First-principles data

Crystal & Space group & Theory & Result & measured \\
\hline
triclinic C$_{5}$H$_{10}$Cl$_{4}$N$_{3}$O$_{2}$P$_{3}$ & P-1 & r²SCAN+rVV10 shifted to the HSE06 gap & refractive index at long wavelengths 1.66; electronic permittivity 2.74; refractive index at 589 nm 1.67; birefringence at long wavelengths 0.021; birefringence at 589 nm 0.023; Abbe number 54 & - \\
gamma-BiB$_{3}$O$_{6}$ & - & r²SCAN shifted to the HSE06 gap & refractive index at long wavelengths 1.96; electronic permittivity 3.85; refractive index at 589 nm 2.00; birefringence at long wavelengths 0.047; birefringence at 589 nm 0.050; Abbe number 40 & BiB3O6 (C2): refractive index = 1.8111 (at 589 nm, middle principal value); BiB3O6 (monoclinic, C2): electronic permittivity = 2.9 (single crystal, along b, 300 K, polarized IR reflectivity) \\
monoclinic CaLaMnFeO$_{6}$ & Pc & r²SCAN+U shifted to the HSE06 gap & refractive index at long wavelengths 2.41; electronic permittivity 5.81; refractive index at 589 nm 2.59; birefringence at long wavelengths 0.014; birefringence at 589 nm 0.017; Abbe number 8.8 & - \\
Li4UF8 & Pnma & r²SCAN+U shifted to the HSE06 gap & refractive index at long wavelengths 1.50; electronic permittivity 2.25; refractive index at 589 nm 1.51; birefringence at long wavelengths 0.015; birefringence at 589 nm 0.015; Abbe number 75 & - \\
triclinic Y$_{5}$Co$_{2}$O$_{12}$ & P1 & r²SCAN+U shifted to the HSE06 gap & refractive index at long wavelengths 2.39; electronic permittivity 5.70; refractive index at 589 nm 2.87; birefringence at long wavelengths 0.237; birefringence at 589 nm 0.717; onset of direct absorption at 1 per μm 1.82 eV & - \\
TlFe(AsO4)2 & I-4m2 & r²SCAN+U shifted to the HSE06 gap & refractive index at long wavelengths 2.06; electronic permittivity 4.25; refractive index at 589 nm 2.14; birefringence at long wavelengths 0.108; birefringence at 589 nm 0.112; Abbe number 16 & - \\
monoclinic Sr$_{2}$Zn$_{3}$F$_{10}$ & C2/m & r²SCAN shifted to the HSE06 gap & refractive index at long wavelengths 1.50; electronic permittivity 2.26; refractive index at 589 nm 1.51; birefringence at long wavelengths 0.007; birefringence at 589 nm 0.007; Abbe number 97 & - \\
rhombohedral Na$_{3}$Np$_{3}$HfS$_{8}$ & R-3m & r²SCAN shifted to the HSE06 gap & refractive index at long wavelengths 2.57; electronic permittivity 6.62; refractive index at 589 nm 3.08; birefringence at long wavelengths 0.576; birefringence at 589 nm 1.114; onset of direct absorption at 1 per μm 1.30 eV & - \\
Na2CaPuO4 & P2/m & r²SCAN shifted to the HSE06 gap & refractive index at long wavelengths 1.84; electronic permittivity 3.38; refractive index at 589 nm 1.87; birefringence at long wavelengths 0.160; birefringence at 589 nm 0.176; Abbe number 33 & - \\
cubic Rb$_{2}$LiLuBr$_{6}$ & Fm-3m & r²SCAN+rVV10 shifted to the HSE06 gap & refractive index at long wavelengths 1.79; electronic permittivity 3.21; refractive index at 589 nm 1.83; Abbe number 33; onset of direct absorption at 1 per μm 5.73 eV; calculated onset above band gap 0.17 eV & - \\
rhombohedral LiTlAg$_{2}$Br$_{6}$ & R3 & r²SCAN+rVV10 shifted to the HSE06 gap & refractive index at long wavelengths 2.29; electronic permittivity 5.26; refractive index at 589 nm 2.51; birefringence at long wavelengths 0.003; birefringence at 589 nm 0.096; onset of direct absorption at 1 per μm 1.71 eV & - \\
rhombohedral LiPm$_{2}$FeO$_{6}$ & R-3 & r²SCAN+U shifted to the HSE06 gap & refractive index at long wavelengths 2.49; electronic permittivity 6.22; refractive index at 589 nm 2.74; birefringence at long wavelengths 0.027; birefringence at 589 nm 0.018; onset of direct absorption at 1 per μm 2.82 eV & - \\
trigonal K$_{3}$CaMn$_{2}$Br$_{9}$ & P-3m1 & r²SCAN+U+rVV10 shifted to the HSE06 gap & refractive index at long wavelengths 1.79; electronic permittivity 3.21; refractive index at 589 nm 1.83; birefringence at long wavelengths 0.001; birefringence at 589 nm 0.000; Abbe number 28 & - \\
orthorhombic CsTl$_{2}$Cu$_{2}$F$_{7}$ & Immm & r²SCAN shifted to the HSE06 gap & refractive index at long wavelengths 1.74; electronic permittivity 3.02; refractive index at 589 nm 1.77; birefringence at long wavelengths 0.100; birefringence at 589 nm 0.115; Abbe number 30 & - \\
monoclinic AcNpN$_{2}$I & P2$_{1}$/m & r²SCAN+rVV10 shifted to the HSE06 gap & refractive index at long wavelengths 2.48; electronic permittivity 6.14; refractive index at 589 nm 2.93; birefringence at long wavelengths 0.298; birefringence at 589 nm 0.746; onset of direct absorption at 1 per μm 2.29 eV & - \\
CsTlSe & P4/nmm & r²SCAN+rVV10 shifted to the HSE06 gap & refractive index at long wavelengths 2.57; electronic permittivity 6.58; refractive index at 589 nm 2.94; birefringence at long wavelengths 0.031; birefringence at 589 nm 0.076; onset of direct absorption at 1 per μm 1.62 eV & - \\
monoclinic LiUBr$_{6}$ & C2 & r²SCAN+rVV10 shifted to the HSE06 gap & refractive index at long wavelengths 2.02; electronic permittivity 4.08; refractive index at 589 nm 2.13; birefringence at long wavelengths 0.028; birefringence at 589 nm 0.037; onset of direct absorption at 1 per μm 3.05 eV & - \\
tetragonal ZnInGaS$_{4}$ & I-4 & r²SCAN shifted to the HSE06 gap & refractive index at long wavelengths 2.32; electronic permittivity 5.38; refractive index at 589 nm 2.44; birefringence at long wavelengths 0.008; birefringence at 589 nm 0.005; Abbe number 15 & - \\
orthorhombic RaH$_{2}$Cl$_{4}$ & Fddd & r²SCAN+rVV10 shifted to the HSE06 gap & refractive index at long wavelengths 1.67; electronic permittivity 2.79; refractive index at 589 nm 1.69; birefringence at long wavelengths 0.134; birefringence at 589 nm 0.143; Abbe number 45 & - \\
monoclinic Nd$_{4}$N$_{2}$S$_{3}$ & C2/m & r²SCAN shifted to the HSE06 gap & refractive index at long wavelengths 2.45; electronic permittivity 5.99; refractive index at 589 nm 2.63; birefringence at long wavelengths 0.044; birefringence at 589 nm 0.035; onset of direct absorption at 1 per μm 2.92 eV & - \\
Rb3CoF6 & C2/m & r²SCAN+U shifted to the HSE06 gap & refractive index at long wavelengths 1.47; electronic permittivity 2.17; refractive index at 589 nm 1.49; birefringence at long wavelengths 0.014; birefringence at 589 nm 0.015; Abbe number 48 & - \\
AgCl3 & R-3m & r²SCAN+rVV10 shifted to the HSE06 gap & refractive index at long wavelengths 2.35; electronic permittivity 5.51; refractive index at 589 nm 2.73; birefringence at long wavelengths 1.345; birefringence at 589 nm 1.955; onset of direct absorption at 1 per μm 2.16 eV & - \\
tilasite (CaMg(AsO$_{4}$)F) & - & r²SCAN shifted to the HSE06 gap & refractive index at long wavelengths 1.67; electronic permittivity 2.78; refractive index at 589 nm 1.68; birefringence at long wavelengths 0.032; birefringence at 589 nm 0.034; Abbe number 63 & refractive index = 1.66 (tilasite, single crystal, at 589 nm, single listed index) \\
CsHgMoCl6 & P312 & r²SCAN+U+rVV10 shifted to the HSE06 gap & refractive index at long wavelengths 1.83; electronic permittivity 3.34; refractive index at 589 nm 1.89; birefringence at long wavelengths 0.048; birefringence at 589 nm 0.073; Abbe number 15 & - \\
triclinic BAsO$_{3}$ & P-1 & r²SCAN+rVV10 shifted to the HSE06 gap & refractive index at long wavelengths 1.80; electronic permittivity 3.25; refractive index at 589 nm 1.83; birefringence at long wavelengths 0.121; birefringence at 589 nm 0.129; Abbe number 40 & - \\
cubic Yb$_{2}$O$_{3}$ & Ia-3 & r²SCAN shifted to the HSE06 gap & refractive index at long wavelengths 1.87; electronic permittivity 3.48; refractive index at 589 nm 1.89; Abbe number 45; onset of direct absorption at 1 per μm 4.64 eV; calculated onset above band gap 0.03 eV & refractive index = 1.9468 (cubic, at 589 nm); Yb2O3 (Ia-3): electronic permittivity = 3.62 (optical region, evaporated thin film) \\
orthorhombic Ba$_{2}$MgS$_{3}$ & Pnma & r²SCAN+rVV10 shifted to the HSE06 gap & refractive index at long wavelengths 2.14; electronic permittivity 4.56; refractive index at 589 nm 2.22; birefringence at long wavelengths 0.008; birefringence at 589 nm 0.008; Abbe number 19 & - \\
Nowotny–Juza LiZnAs & - & r²SCAN shifted to the HSE06 gap & refractive index at long wavelengths 3.10; electronic permittivity 9.59; refractive index at 589 nm 3.55; onset of direct absorption at 1 per μm 1.64 eV; calculated onset above band gap 0.04 eV; onset of direct absorption at 10 per μm 2.54 eV & - \\
monoclinic Mn$_{5}$SnO$_{8}$ & C2 & r²SCAN+U shifted to the HSE06 gap & refractive index at long wavelengths 2.32; electronic permittivity 5.40; refractive index at 589 nm 2.32; birefringence at long wavelengths 0.286; birefringence at 589 nm 0.261; onset of direct absorption at 1 per μm 1.51 eV & - \\
monoclinic Tl$_{2}$Cu$_{2}$NpS$_{4}$ & C2/m & r²SCAN shifted to the HSE06 gap & refractive index at long wavelengths 2.85; electronic permittivity 8.11; refractive index at 589 nm 3.60; birefringence at long wavelengths 0.244; birefringence at 589 nm 0.829; onset of direct absorption at 1 per μm 1.86 eV & - \\
tetragonal K$_{4}$RuO$_{4}$ & I4/m & r²SCAN shifted to the HSE06 gap & refractive index at long wavelengths 1.93; electronic permittivity 3.72; refractive index at 589 nm 2.05; birefringence at long wavelengths 0.287; birefringence at 589 nm 0.366; onset of direct absorption at 1 per μm 2.22 eV & - \\
orthorhombic IrF$_{6}$ & Pnma & r²SCAN+rVV10 shifted to the HSE06 gap & refractive index at long wavelengths 1.86; electronic permittivity 3.47; refractive index at 589 nm 1.95; birefringence at long wavelengths 0.005; birefringence at 589 nm 0.012; Abbe number 11 & - \\